First-principles data

Measurements on VTaO5 (Pnma) find a volume of 16.19 Å³/atom (diffraction). r2SCAN predicts that VTaO5 (P2_1/c, no. 14) has a mean atomic volume of 16.3 Å³/atom.
HSE06 predicts that lithium replacing calcium (Li_Ca) in Ca2Ba3Si2N6 (C2/c, no. 15) (remark: further charges may be stable) has an E(0/1-) - E_VBM of 0.32 eV and an E_CBM - E(0/1-) of 2.32 eV.
r2SCAN gives the (101) surface of Na2Mg2NiH6 (Pnma) (ending in Na over NaH2, from the bulk band edges) an ionization potential of 2.90 eV.
r2SCAN with HSE06 band edges predicts that magnesium replacing aluminum (Mg_Al) in AlInZnO4 (Cmcm, no. 63) (remark: further charges may be stable) has a ZPL of the conduction-band-to-defect transition (initial charge state 0) of 1.94 eV, an E_rel (e⁻ capture at q = 0) of 1.03 eV, a mean phonon energy ħω for electron capture at q = 0 of 51 meV, a lower bound on the Huang–Rhys factor S for electron capture in charge state 0 of 20.0, a classical ΔEb for nonradiative electron capture at charge 0 of 0.20 eV and a vertical emission energy for radiative electron capture by the 0 state of 0.92 eV.